Calculated properties

* LaTlO2 in R-3m: DFT-HSE06 computed direct gap Eg^dir 2.54 eV
* Al11La3 in Immm: DFT-PBE computed bandgap 0.00 eV
* HfBe2Ba2O6 in R-3m: DFT-r2SCAN mass density 6.41 g/cm^3, ΔE vs. competing phases 29 meV per atom, cohesive energy (E_coh) 6.42 eV per atom
* Si4As2Te3 in P-3: r2SCAN+rVV10 net magnetic moment μ 0.00 μ_B/atom
* V2BO6C in R32: DFT-r2SCAN net magnetic moment μ 0.50 μ_B/atom
* VP2O7 in P21: r2SCAN+U mean atomic volume 12.6 Å³/atom; vs lab value: volume 12.38 Å³/atom (diffraction)
* HfTi3Ge in I4/mmm: DFT-PBE mass density 7.39 g/cm^3, ΔE vs. competing phases 2 meV per atom, cohesive energy (E_coh) 5.58 eV per atom, Fermi-level density of states 1.02 per eV per atom
* PdICl in P-1: DFT-HSE06 computed direct gap Eg^dir 1.95 eV
* CrBaSe3 in P63/mmc: DFT-r2SCAN mean atomic volume 25.3 Å³/atom
* CdCu3CsF12 in R-3m: DFT-r2SCAN largest local moment 1.18 μ_B, magnetisation μ0M 0.00 T, min(E_non-FM) − EFM -112 meV per magnetic atom
* Fe2HF7 in I41md: r2SCAN+U maximal altermagnetic spin-splitting energy 0.26 eV, mean altermagnetic band splitting 0.036 eV, E(lowest non-altermagnetic order) − E(lowest altermagnetic order) 3.3 meV per magnetic atom
* TiFeF8 in C2/m: r2SCAN+U net magnetic moment μ 0.00 μ_B/atom